With DFT-LDA, we obtain for WNbVSi<sub>6</sub> (tungsten niobium vanadium silicide) in #3 a density of states within about 0.2 eV of the Fermi level of 0.380 states/eV per atom. With r2SCAN meta-GGA, we obtain for ScInN<sub>2</sub> (scandium indium nitride) in #123 (uniaxial [110] strain of +1%) a lattice constant a of 3.250 Å, a lattice constant c of 4.610 Å, a density of 6.404 g/cm³, a mean distance to the nearest neighbour of 2.284 Å, a shortest distance from Sc to its first shell of neighbours of 2.284 Å and a longest distance from Sc to its first shell of neighbours of 2.313 Å. With HSE06@PBE, we obtain for In2PAs in P3m1 a calculated band gap of 0.75 eV. Calculations on Nd<sub>2</sub>CuS<sub>4</sub> (neodymium copper sulfide) in #139 with DFT (PBEsol) yield a formation energy of -1.46 eV per atom. Calculations on MgCdZnO<sub>3</sub> (magnesium cadmium zinc oxide) in #156 with DFT (PBEsol) (remark: without LO-TO splitting) yield a highest zone-center phonon of 582 cm⁻¹. With r2SCAN meta-GGA, we obtain for TiNb<sub>3</sub>CN<sub>3</sub> in #123 (+2% isotropic strain within the (001) plane) a mean in-plane stress, positive in tension of 11.51 GPa. Calculations on Pb<sub>2</sub>TiSnO<sub>6</sub> (lead titanium tin oxide) in #99 (uniaxial [001] strain of -2.4%) with DFT-LDA yield a hole mass (harmonic mean over directions) of 0.579 m_e, an energy relative to the unstrained cell of 3.342 meV/atom and a uniaxial stress, positive in tension of -3.402 GPa. Calculations on Ga<sub>3</sub>AlAs<sub>3</sub>Sb in #8 (uniaxial [001] strain of +1.6%) with r2SCAN meta-GGA yield a lattice constant a of 13.54 Å, a lattice constant b of 4.076 Å, a lattice constant c of 7.204 Å, a density of 4.940 g/cm³, a mean distance to the nearest neighbour of 2.481 Å and a shortest distance from As to its first shell of neighbours of 2.450 Å. With PET-OMat-S (machine-learned potential), we obtain for CdHgTe<sub>2</sub> (cadmium mercury telluride) in #123 (+1.5% strain along [001], no Poisson relaxation) an energy relative to the unstrained cell of 1.523 meV/atom and a uniaxial stress, positive in tension of 1.091 GPa. With DFT (PBE), we obtain for A15 Nb<sub>3</sub>Ge (remark: doubtful: it includes the strain energy of another functional's geometry) a formation energy of -0.27 eV per atom. Calculations on Sn<sub>2</sub>SbVO<sub>6</sub> in #25 with PET-OMat-S (machine-learned potential) yield a lowest optical phonon at the zone centre (negative if imaginary) of -41.81 cm⁻¹. With DFT (PBEsol), we obtain for MgZn<sub>4</sub>O<sub>5</sub> (magnesium zinc oxide) in #186 a formation energy of -1.73 eV per atom. With DFT (PBE), we obtain for olivine-type BeAl<sub>2</sub>O<sub>4</sub> a volume of 8.4 Å³ per atom. In experiments on it, the volume is 8.14 Å³/atom (diffraction). With DFT-LDA, we obtain for ScGa2Al2N5 in R3m (at 10 GPa) an electron effective mass of 1.46 electron masses. Calculations on Ga<sub>2</sub>AlN<sub>3</sub> (gallium aluminum nitride) in #146 with PET-OMat-S (machine-learned potential) yield a volume of 11.4 Å³ per atom. With HSE06 hybrid DFT, we obtain for La2FeAlO6 in R-3 (remark: not the ground state) a calculated band gap of 3.72 eV. With HSE06@PBE, we obtain for a two-dimensional (2D) nanosheet of HfSn<sub>2</sub>SSe<sub>5</sub> (uniaxial Δa/a<sub>0</sub> = +1% at fixed transverse dimensions, with a the shortest lattice vector) a calculated smallest direct gap of 1.490 eV. Calculations on ZrPdSi<sub>2</sub> (zirconium palladium silicide) in #31 (uniaxial [001] strain of +2%) with WC yield a calculated band gap of 0.00 eV. Calculations on Cs<sub>2</sub>PbSnI<sub>6</sub> (cesium lead tin iodide) in #123 with DFT (PBE) yield a formation energy of -1.09 eV per atom. Calculations on NbTaO<sub>4</sub> (niobium tantalum oxide) in #14 (P = 4 GPa) with PET-OMat-S (machine-learned potential) yield a volume of 11.1 Å³ per atom. Calculations on beta-Sn<sub>3</sub>N<sub>4</sub> (uniaxial [0001] strain of -1.5%) with DFT (PBE) yield a lattice constant a of 8.975 Å, a lattice constant c of 3.419 Å, a density of 5.739 g/cm³, a mean distance to the nearest neighbour of 2.047 Å, a shortest distance from N to its first shell of neighbours of 2.047 Å and a longest distance from N to its first shell of neighbours of 2.077 Å. Experiment gives unstrained Sn3N4 (γ, spinel, Fd-3m) a density of 7.42 g/cm³. Calculations on a sheet of ZrSn2S6 with DFT-LDA yield a formation energy of -0.82 eV per atom. Calculations on IrS<sub>2</sub> (iridium sulfide) in #164 with r2SCAN meta-GGA (remark: doubtful: it includes the strain energy of another functional's geometry) yield an energy relative to the Pnma structure of 149.4 meV/atom. With WC, we obtain for In<sub>5</sub>AlN<sub>6</sub> (indium aluminum nitride) in #146 (-3.6% isotropic strain within the (0001) plane) a calculated band gap of 0.17 eV.